When α-quartz silica (P3₂21) (+1.2% isotropic strain within the (0001) plane) is calculated with non-SCC DFTB (tight binding), the average volume per atom is 12.6 Å³/atom. Measurements on unstrained SiO2 (P3121) find a volume of 12.58 Å³/atom (diffraction).
We ran vdW-DF-cx on monoclinic IrRuNa₄O₆ (C2) and found that its average volume per atom is 11.4 Å³/atom.